Fe₂MnN₄Si [P222₁] by r²SCAN => mean atomic volume 11 Å³ per atom
lead phosphate (Pb₃(PO₄)₂) [C2/m] by r2SCAN+rVV10 => mean atomic volume 15 Å³ per atom; vs experiment: Pb3(PO4)2 (C2/c): volume 13.94 Å³/atom (298 K, diffraction)
TlAuBr2 [I4/mcm] by r2SCAN+rVV10 => mean atomic volume 30 Å³ per atom
La₅PbRu₂ [I4/mcm] by PBE => mean atomic volume 29 Å³ per atom